LDA+U predicts that KLaTi2O6 (Fm-3m) (remark: without LO-TO splitting) has a highest zone-center phonon of 865 cm-1.

PBE+D3(BJ) gives orthorhombic Ta₂WMoS₈ (#25) (uniaxial strain ∥ [100]: +2.4%) a longest distance from Ta to its first shell of neighbours of 2.458 Å and a mean transverse strain of -0.411 %.

PBEsol gives tetragonal BaCaCd₂O₄ (#123) a formation energy of -1.8 eV/atom.

r2SCAN predicts that trigonal GaAlBN₃ (#156) has a hole mass (harmonic mean over directions) of 0.565 m_e.

PBEsol gives cubic Ba₂SnTiO₆ (#225) a computed smallest direct gap of 2.958 eV.

PBE gives Sr2TiPbO6 (P4/mmm) a density of 6.247 g/cm³, a mean distance to the nearest neighbour of 2.165 Å, a lattice constant a of 4.129 Å, a lattice constant c of 8.207 Å and a mean distance from the Pb site to its 6 nearest neighbours of 2.109 Å.

r2SCAN+rVV10 predicts that tetragonal Mo (#139) has a computed band gap of 0.0 eV. In experiments on Mo (Im-3m), the band gap is 0 eV (a metal, no gap).

PET-OMat-S (machine-learned potential) predicts that monoclinic SnGeSb₄Se₈ (#8) (-3% (010) biaxial strain) has a volume of 28 Å³/atom.

vdW-DF-cx gives monoclinic MnSnTa₂O₈ (#12) (spins antiparallel between neighbouring (001) planes) a largest spin moment on one atom of 4.494 μB and an energy relative to the ferromagnetic start of -2.09 meV per Mn atom.

PBE0 predicts that rhombohedral Mg₂SnSiO₆ (#146) (+3% (0001) biaxial strain) has a computed smallest direct gap of 5.278 eV.

HSE06@PBE gives triclinic BPO₄ (#1) (-1% (001) biaxial strain) a computed smallest direct gap of 7.766 eV.

RPBE predicts that trigonal In₂GaSb₃ (#156) (remark: doubtful) has a density of states within about 0.2 eV of the Fermi level of 0.022 states/eV per atom.